Calculated properties

Formula, Space group, Case, Method, Remark, Result, experiment
η-AuSn4, "Ccce, #68", -, r2SCAN meta-GGA, doubtful: it includes the strain energy of another functional's geometry, ΔEf 0.02 eV/atom, "AuSn4 (phase not stated): formation enthalpy = -9.25 kcal/mol, or -0.0802 eV/atom (298.15 K)"
zinc-blende GeC, "F-43m, #216", (110) plane strained biaxially by -1.5%, DFT (PBEsol), -, harmonic mean of the directional hole effective masses 0.356 m₀; strain energy per atom 8.032 meV per atom; ⟨σ∥⟩ (tension positive) -7.252 GPa, -
ZB InP, -, (001) plane strained biaxially by -1.5%, DFT (PBEsol), -, strain energy per atom 3.626 meV per atom; ⟨σ∥⟩ (tension positive) -1.412 GPa, -
Mg3Zn3STe5, "P3m1, #156", -, PBEsol+D3(BJ), -, harmonic mean of the directional hole effective masses 0.366 m₀, -
TaN, "P-62m, #189", (0001) plane strained biaxially by +3%, PET-OMat-S (machine-learned potential), -, average volume per atom 12.1 Å3/atom, unstrained TaN (P-62m): volume = 11.34 Å³/atom (diffraction)
AlGa2N3, "Imm2, #44", under 8 GPa, WC, -, average volume per atom 10.8 Å3/atom, -
InGaSc2N4, "R3m, #160", (0001) plane strained biaxially by +3%, CHGNet 0.3.0 (machine-learned potential), -, strain energy per atom 12.28 meV per atom; ⟨σ∥⟩ (tension positive) 4.424 GPa, -
Cs2RbI3, "I4/mmm, #139", uniaxially strained by +3% along [001], PBE+D3(BJ), -, average volume per atom 56.1 Å3/atom, -
zinc-blende ZnTe, -, (110) plane strained biaxially by +1.5%, DFT (PBE), -, lowest zone-center optical phonon frequency (negative if imaginary) 160.8 cm⁻¹, -
ordered Mg0.75Cd0.25O, "Pm-3m, #221", -, GW (G0W0@PBEsol), -, calculated VBM–CBM gap 2.85 eV, -
NbBiI, "P3m1, #156", -, MS2, -, DOS within ~0.2 eV of EF 1.064 states/eV per atom; mean Fermi velocity ⟨vF⟩ 2.708 10⁵ m/s, -
AlB2-type NbB2, -, -, vdW-DF-cx, -, DOS within ~0.2 eV of EF 0.331 states/eV per atom; mean Fermi velocity ⟨vF⟩ 8.315 10⁵ m/s, -
half-Heusler HfNiSi, -, uniaxially strained by +0.75% along [001], DFT (PBEsol), -, calculated VBM–CBM gap 0.69 eV, -
ScZnTlC2, "P-4m2, #115", under 15 GPa, DFT (PBE), -, (V − V0)/V0 -15.85 %, -
wurtzite CdS, -, -, DFT (PBEsol), -, "C13 46.92 GPa; C33 93.04 GPa; C44 14.76 GPa; polycrystalline Poisson's ratio ν (Hill average) 0.376; speed of sound (longitudinal, polycrystalline) 4.188 km s⁻¹; polycrystalline transverse sound velocity 1.864 km s⁻¹", "C13 = 51 GPa, C33 = 94.8 GPa (greenockite, single crystal, 298 K, constant electric field), C44 = 15 GPa (hexagonal, class 6mm), Poisson's ratio = 0.364 (isotropic average of measured elastic constants), longitudinal speed of sound = 4500 m/s (hexagonal, point group 6mm, single crystal, extensional mode), transverse speed of sound = 1800 m/s, or 1.8 km/s (hexagonal, point group 6mm, single crystal, shear mode)"
TiSiO4, P2, -, DFT (PBE), -, a-axis length 5.925 Å; lattice constant b 5.411 Å; cell parameter along the c axis 9.384 Å; density 2.317 g/cm³; average nearest-neighbour interatomic distance 1.683 Å; angle between the a and c axes of the conventional cell 90.14 deg, -
BaMoP2O8, "P-3m1, #164", -, DFT (PBE), -, DOS within ~0.4 eV of EF 0.216 states/eV per atom; electron spin polarization in an energy window around EF 98.01 %; maximum local spin moment 1.623 μ_B, "BaMoP2O8 (C2/m): ordered moment = 1.42 μB (for Mo, with a calculated covalent form factor, at 1.5 K, by neutron diffraction, on a powder)"
2H-MoTe2, -, uniaxially strained by +0.5% along [11-20], r2SCAN+rVV10, -, average volume per atom 25.9 Å3/atom, unstrained MoTe2 (P63/mmc): volume = 24.96 Å³/atom (diffraction)
ordered AlP0.6As0.4, "I-4m2, #119", -, DFT (PBEsol), doubtful: the differences between the cells may be largely numerical noise or rounding, mean electronic dielectric constant ε∞ 8.771, -
Y2ScInN4, "I4/mmm, #139", -, DFT (PBE), -, C13 98.49 GPa; C33 280.8 GPa; C44 122.2 GPa, -
AuCu2, "P-3m1, #164", uniaxially strained by -3% along [0001], DFT-LDA, -, average volume per atom 13.1 Å3/atom, -
Ca6SnGeO2, "P4/mmm, #123", -, DFT-LDA, -, bulk modulus 65 GPa, -
CSiGe, Cm, -, DFT (PBE), -, average distance from the C site to its 4 nearest neighbors 1.896 Å, -
ordered In0.5Ga0.5S, -, "atomically thin sheet, biaxial in-plane strain ε = -1%", r2SCAN meta-GGA, doubtful, harmonic mean of the directional hole effective masses 2.688 m₀, -
TiGeO4, "Cmmm, #65", -, DFT (PBEsol), -, calculated VBM–CBM gap 1.17 eV, -
VBrCl, "Cm, #8", under 1.5 GPa, PBE+D3(BJ), -, magnetic moment 0.00 Bohr magnetons per atom, -
CeFeCoGe2, "I-4m2, #119", "+2% biaxial strain in (001), no Poisson relaxation", DFT (PBEsol), -, ⟨σ∥⟩ (tension positive) 6.359 GPa, -
SnSeTe, -, "atomically thin sheet, biaxial in-plane strain ε = +2.4%", DFT-LDA, -, lowest zone-center optical phonon frequency (negative if imaginary) 82.30 cm⁻¹, -
Ti3S2Se4, "P-3m1, #164", -, r2SCAN+D3(BJ)+SOC, -, DOS within ~0.2 eV of EF 0.222 states/eV per atom, -
HfZrTi2N4, "Pmmm, #47", (010) plane strained biaxially by +1.6%, DFT (PBE), doubtful, strain energy per atom 9.263 meV per atom, -
Mg3Cd4HgS8, Pm, -, MACE-MPA-0 (machine-learned potential), -, "G_Hill 15.03 GPa; polycrystalline Young's modulus (Hill) 41.04 GPa; polycrystalline Poisson's ratio ν (Hill average) 0.365; speed of sound (longitudinal, polycrystalline) 4.189 km s⁻¹; polycrystalline transverse sound velocity 1.931 km s⁻¹; Debye temperature derived from elastic moduli 220.8 K", -
AgAlO2, "I4mm, #107", under 8 GPa, PBE+D3(BJ), -, average volume per atom 12.9 Å3/atom, AgAlO2 (P63/mmc) at ambient pressure: volume = 11.09 Å³/atom (diffraction)